DFT results

monoclinic BiCdO$_2$Cl (P2$_1$/m, #11) ([001] axis strained uniaxially by +0.5%) was studied in PBE+D3(BJ), where its mean electron mass equals 0.67 m_e.
Within PET-MAD-S 1.6 (machine-learned potential), SrCa2F6 (I4/mmm) (+1% biaxial strain in the (001) plane) is found to have an energy relative to the unstrained cell of 1.483 meV/atom and a mean in-plane stress, positive in tension of 1.637 GPa.
PtGa2 (Fm-3m) (on the lattice of PtSn2) was studied in DFT-PBEsol, where its mean distance to the nearest neighbour equals 2.796 Å and its mean distance from the Ga site to its 4 nearest neighbours equals 2.796 Å.
cubic InScLi$_2$I$_6$ (Fm$\bar{3}$m, #225) was studied in DFT-PBE (remark: doubtful), where its mean electron mass equals 0.89 m_e.
A sheet of C (-1.2% biaxial strain in its plane) was studied in GFN1-xTB (tight binding), where its energy relative to the unstrained cell equals 11.71 meV/atom and its mean in-plane stress, positive in tension equals -6.159 N/m.
Within PET-OMAD-S (machine-learned potential), trigonal NbTaGe (P3m1, #156) is found to have an elastic constant C11 of 197.2 GPa, an elastic constant C12 of 122.5 GPa, an elastic constant C13 of 159.9 GPa, an elastic constant C33 of 227.1 GPa and an elastic constant C44 of 59.66 GPa.
Mg2EuSb2 (P-3m1, no. 164) (6 GPa) was studied in DFT (r2SCAN) (remark: doubtful), where its density of states within about 0.2 eV of the Fermi level equals 0.216 states/eV per atom and its spin polarisation near the Fermi level equals 95.48 %.
theta-alumina ([010] axis strained uniaxially by +3%) was studied in DFT-PBE (remark: doubtful), where its hole mass (harmonic mean over directions) equals 5.138 m_e.
trigonal Zn$_3$CdS$_3$Se (P3m1, #156) ((0001) in-plane biaxial strain of +4.5%, no out-of-plane cell relaxation) was studied in DFT-PBEsol (remark: without LO-TO splitting), where its top optical phonon equals 308 cm-1.
PbMnCl6 (Pmma) was studied in DFT (LDA), where its net moment equals 0.47 μB/atom.
Within DFT-PBEsol, tetragonal RuFeCr$_2$N (P4/mmm, #123) (at 1.5 GPa) is found to have a density of states within about 0.2 eV of the Fermi level of 1.183 states/eV per atom.
rhombohedral ZrHfAl$_4$C$_5$ (R3m, #160) ((0001) in-plane biaxial strain of -3%) was studied in DFT-PBEsol, where its lattice constant a equals 3.222 Å, its lattice constant c equals 41.32 Å, its density equals 5.871 g/cm³, its mean distance to the nearest neighbour equals 2.044 Å, its shortest distance from Hf to its first shell of neighbours equals 2.285 Å and its longest distance from Hf to its first shell of neighbours equals 2.318 Å.
rhombohedral In$_2$Sc$_4$YN$_7$ (R3m, #160) ((11$\bar{2}$0) in-plane biaxial strain of -2%) was studied in PET-OMAD-S (machine-learned potential), where its energy relative to the unstrained cell equals 12.45 meV/atom and its mean in-plane stress, positive in tension equals -8.504 GPa.
Within PBE+D3(BJ), BiPSeTe2 (R3m) is found to have a shear modulus (Hill average) of 29.12 GPa, a Young's modulus (Hill average) of 71.34 GPa, an elastic constant C11 of 96.88 GPa, an elastic constant C12 of 19.62 GPa, an elastic constant C13 of 29.02 GPa and an elastic constant C33 of 52.09 GPa.
Within PBE0@PBE, a sheet of ZrSn3S8 (+1.5% uniaxial strain in its plane, at right angles to a shortest lattice vector, other dimensions held) is found to have a calculated band gap of 2.26 eV.
Nb2WMoSi8 (Cmm2) was studied in PET-OMAD-S (machine-learned potential), where its shear modulus (Hill average) equals 132.7 GPa, its Young's modulus (Hill average) equals 320.2 GPa, its Poisson's ratio (Hill average) equals 0.206, its longitudinal speed of sound in a polycrystal equals 7.214 km/s, its transverse speed of sound in a polycrystal equals 4.389 km/s and its elastic Debye temperature equals 600.9 K.
Al2AsSb (R3m) (+6.75% shear strain between [1-100] and [0001]) was studied in DFT-PBEsol, where its calculated band gap equals 0.26 eV.
Within r²SCAN+D3(BJ), trigonal Ga$_4$K$_4$SSe$_7$ (P3m1, #156) is found to have a density of 3.601 g/cm³, a mean distance to the nearest neighbour of 2.759 Å, a lattice constant a of 3.895 Å, a lattice constant c of 35.81 Å and a mean distance from the K site to its 4 nearest neighbours of 3.219 Å.
PdAs6H12O4 (C2/m) was studied in DFT (LDA) (remark: doubtful: it includes the strain energy of another functional's geometry), where its energy of formation equals -0.32 eV/atom.
orthorhombic Hf$_4$ZnCdO$_{10}$ (Amm2, #38) was studied in HSE06@PBE, where its calculated band gap equals 5.26 eV.
Within MACE-MPA-0 (machine-learned potential), trigonal AlGa$_2$Sb$_3$ (P3m1, #156) is found to have a volume of 29.8 Å³/atom.
orthorhombic Mo$_2$Ti$_5$C$_3$N$_4$ (Imm2, #44) was studied in vdW-DF-cx (remark: doubtful: the average over energy may be far from the value at the Fermi level itself, and can even change the other way), where its density of states within about 0.4 eV of the Fermi level equals 0.407 states/eV per atom.
trigonal SnSi$_4$C$_3$Ge$_2$ (P3m1, #156) was studied in PET-MAD-S 1.6 (machine-learned potential), where its elastic constant C44 equals 50.18 GPa.
TiSeTe (P-6m2) (+3% biaxial strain in the (0001) plane, other dimensions held) was studied in rev-vdW-DF2, where its mean distance to the nearest neighbour equals 2.714 Å, its shortest distance from Ti to its first shell of neighbours equals 2.642 Å and its longest distance from Ti to its first shell of neighbours equals 2.786 Å.
monoclinic Cu$_2$AgAl (P2/m, #10) was studied in AM05, where its density of states within about 0.2 eV of the Fermi level equals 0.305 states/eV per atom and its mean Fermi velocity equals 9.145 10⁵ m/s.
Within SCAN, monoclinic ZrGe$_3$O$_8$ (P2/c, #13) (50% unlike-species pairs, P2/c ordering) (remark: doubtful: it includes the strain energy of another functional's geometry) is found to have an energy relative to the C222 order of 4.249 meV/atom.
Within DFT-PBEsol, tetragonal VTa$_3$S$_{10}$ (P$\bar{4}$, #81) is found to have a hole mass (harmonic mean over directions) of 0.716 m_e.
Within hybrid DFT (HSE06), trigonal GaInCu$_2$O$_4$ (P$\bar{3}$m1, #164) is found to have a calculated band gap of 1.68 eV.
Experiment gives Ni2Hf (Fd-3m) a volume of 13.72 Å³/atom (diffraction). Within PW91, cubic Laves phase Ni$_2$Hf is found to have a volume of 13.9 Å³/atom.
tetragonal GeSi$_4$C$_5$ (I$\bar{4}$, #82) was studied in DFT-PBE (remark: doubtful: it includes the strain energy of another functional's geometry), where its energy of formation equals -0.11 eV/atom.
hexagonal Cr$_2$SbTe (P$\bar{6}$m2, #187) ((0001) in-plane biaxial strain of +2.4%, no out-of-plane cell relaxation) was studied in r²SCAN+rVV10, where its density of states within about 0.2 eV of the Fermi level equals 0.307 states/eV per atom, its mean Fermi velocity equals 4.618 10⁵ m/s, its spin polarisation near the Fermi level equals 92.02 %, its largest spin moment on one atom equals 3.696 μB, its energy relative to the unstrained cell equals 12.70 meV/atom and its mean in-plane stress, positive in tension equals 3.740 GPa.
trigonal LaYO$_3$ (lanthanum yttrium oxide) (P3m1, #156) ((0001) in-plane biaxial strain of +1.2%) was studied in HSE06@PBE, where its calculated band gap equals 5.75 eV.